Calculated properties

Task: estimate the DFT-PBE result for a (001)-oriented surface of orthorhombic perovskite BaZrS3 (film thickness 13.9 Å).
Answer: calculated band gap 0.94 eV
Measurements on bulk BaZrS3 (perovskite, Pnma) find a band gap of 1.73 eV (direct, UV-Vis and photoluminescence).

Q: What does SevenNet-l3i5 (machine-learned potential) give for a neutral V_In center in cadmium indium aluminum oxide (CdInAlO4) (space group R3m, rhombohedral) (supercell size: 28 atoms, reference: pure elements)?
A: The defect formation energy is 7.84 eV.

Q: What does r2SCAN+rVV10 give for a free-standing 2D crystal of indium selenide (InSe) (space group R3m, rhombohedral) (number of layers: 3)?
A: The electron affinity is 4.56 eV.
In the lab, InSe (layered, R3m) shows an electron affinity of 4.45 eV (few layers).

Q: What does DFT-r2SCAN give for a neutral V_Si center in diamond cubic Si (space group Fd-3m, cubic) (supercell size: 32 atoms, reference: pure elements) (remark: doubtful: it includes the strain energy of another functional's geometry)?
A: The defect formation energy is 4.13 eV.
Experiment gives Si (Fd-3m) a vacancy formation energy of 4 eV (high-purity bulk, annealed in hydrogen).